According to HSE06+D3, triclinic Cu$_2$ZnSiTeS$_3$ (P1) has a calculated band gap of 2.43 eV. According to HSE, rhombohedral BiGaO$_3$ (R3m) has a calculated band gap of 4.29 eV. According to r²SCAN+rVV10, trigonal Ca$_2$YSe$_3$ (P$\bar{3}$m1) has a calculated band gap of 0.00 eV. According to r²SCAN, cubic V$_6$MnGe (Pm$\bar{3}$) has a calculated band gap of 0.00 eV. According to HSE, orthorhombic Mg$_2$Al$_2$O$_5$ (Ima2) has a calculated band gap of 5.03 eV. At the HSE level, rhombohedral Ca$_4$ZnO$_5$ (R$\bar{3}$m) shows a calculated band gap of 4.98 eV. According to HSE, huebnerite manganese(II) tungstate has a calculated band gap of 3.09 eV. According to HSE, AuLa3N (Pnma) has a calculated band gap of 0.00 eV. According to HSE, Sr(SH)Br (P63mc) has a calculated band gap of 4.94 eV. According to r²SCAN+rVV10, Mg4ZnSe5 (P3m1) has a calculated band gap of 2.42 eV. According to DD-RSH-CAM with spin-orbit coupling, monoclinic Na$_2$CuTaSe$_4$ (C2/c) has a calculated band gap of 3.53 eV. At the r²SCAN+rVV10 level, monoclinic NaGaSi$_2$O$_6$ (C2/c) shows a calculated band gap of 5.31 eV. At the HSE level, rhombohedral Ag$_3$NSeO$_3$ (R3c) shows a calculated band gap of 1.82 eV. According to HSE, LiCl (P63mc) has a calculated band gap of 7.33 eV. When LiCl (NaCl structure, Fm-3m) is measured, the band gap is 9.5 eV (approximate value). At the r²SCAN level, hexagonal Ti$_{12}$AlSi$_3$C$_8$ (P6$_3$/mmc) shows a calculated band gap of 0.00 eV. At the HSE level, hexagonal Na$_2$CO$_3$ (P6$_3$/mmc) shows a calculated band gap of 5.22 eV. At the an optimally tuned hybrid with spin-orbit coupling level, LaCu3Se3 (P-31m) shows a calculated band gap of 1.85 eV. According to DD-r²SCANH with spin-orbit coupling, hexagonal NaZnP (P6$_3$/mmc) has a calculated band gap of 2.25 eV. At the HSE level, monoclinic Sr$_9$Cu$_2$Zn$_4$O$_{14}$ (C2/m) shows a calculated band gap of 3.60 eV. At the HSE level, monoclinic Ca$_2$HoTaO$_6$ (P2$_1$/c) (remark: 4f levels left out) shows a calculated band gap of 5.70 eV. According to DD-r²SCANH with spin-orbit coupling, tetragonal HgCd$_4$Te$_5$ (I$\bar{4}$) has a calculated band gap of 1.15 eV. When HgCd4Te5 (alloy, F-43m) is measured, the band gap is 1.05 eV (300 K, optical transmission). At the r²SCAN+rVV10 level, orthorhombic AlTeI (Pnma) shows a calculated band gap of 2.53 eV. At the HSE level, orthorhombic AgCuS (Cmcm) shows a calculated band gap of 1.02 eV. When AgCuS (room-temperature orthorhombic (beta), Cmc21) is measured, the band gap is 1.25 eV (powder, 300 K, diffuse reflectance). According to HSE, rhombohedral Sc$_2$(CN$_2$)$_3$ (R$\bar{3}$c) has a calculated band gap of 4.67 eV. At the HSEsol level, triclinic Cu$_8$In$_4$Al$_4$SbTe$_{15}$ (P1) shows a calculated band gap of 0.00 eV. At the vdW-DF3-opt2 level, trigonal Ta$_2$NbTe$_6$ (P$\bar{3}$1m) shows a calculated band gap of 0.00 eV. At the HSE level, monoclinic B$_{16}$TeSe$_{15}$ (Cm) shows a calculated band gap of 2.66 eV. At the HSE level, hexagonal SrIn$_2$O$_4$ (P6$_3$22) shows a calculated band gap of 2.40 eV. Experiment gives SrIn2O4 (tunnel structure, Pnma) a band gap of 3.6 eV. According to HSE, monoclinic TlSbP$_2$S$_6$ (P2$_1$) has a calculated band gap of 2.63 eV. Experiment gives it a band gap of 2.34 eV (powder, diffuse reflectance). According to HSE, Ba24Hf5MoO36 (P-3) has a calculated band gap of 1.90 eV. At the HSE level, tetragonal DyBiTe (P4/nmm) (remark: 4f levels left out) shows a calculated band gap of 0.00 eV. At the GW (G0W0@HSE06) level, BeCdGe2As4 (I-42m) (start: HSE06) shows a calculated band gap of 0.36 eV.